| Crystal | Symmetry | System | measured | Method | Remark | Result |
|---|---|---|---|---|---|---|
| KBa$_{2}$O$_{6}$At | R$\bar{3}$, No. 148 | - | - | HSE06 | - | electron effective mass 0.73 m_e |
| CaZnGa2 | R-3m | - | - | r2SCAN | - | calculated band gap 0.00 eV |
| InNbO4 | Cmmm | - | InNbO4 (P2/c): volume = 11.96 Å³/atom (diffraction) | LDA | - | volume 12.0 Å³/atom |
| Hf$_{3}$S$_{2}$SeTe$_{3}$ | R3, No. 146 | -3% biaxial strain in the (0001) plane, other dimensions held | - | rVV10 | - | calculated band gap 0.00 eV |
| WH | P6$_{3}$/mmc, No. 194 | - | - | PBEsol | - | density of states within about 0.4 eV of the Fermi level 0.366 states/eV per atom |
| CdAl$_{2}$O$_{4}$ | P$\bar{4}$2m, No. 111 | - | - | r2SCAN | doubtful: two programs disagree under PBEsol; without LO-TO splitting | highest zone-center phonon 734 cm-1 |
| CsRbSrS$_{2}$O$_{8}$ | R3m, No. 160 | - | - | LDA | doubtful | hole mass (harmonic mean over directions) 5.804 m_e |
| Nb$_{2}$PdSi$_{2}$ | Immm, No. 71 | -0.75% uniaxial strain along [100] | - | HSE06 | - | lowest optical phonon at the zone centre (negative if imaginary) 99.97 cm⁻¹ |
| RhNi$_{2}$Ag$_{3}$ | P4/mmm, No. 123 | - | - | r2SCAN | - | density of states within about 0.2 eV of the Fermi level 1.071 states/eV per atom; spin polarisation near the Fermi level -67.51 %; largest spin moment on one atom 0.870 μB |
| YAl3O6 | R3 | +2.25% uniaxial strain along [0001], other dimensions held | - | PBEsol | without LO-TO splitting | highest zone-center phonon 721 cm-1 |
| Sr$_{4}$CdHgAs$_{4}$ | Cm, No. 8 | - | - | PBEsol | doubtful: the gap is so narrow that the bands may be inverted | electron effective mass 0.07 m_e |
| MgCdSi$_{2}$Sb$_{4}$ | I$\bar{4}$, No. 82 | - | - | HSE06 | - | calculated band gap 1.30 eV |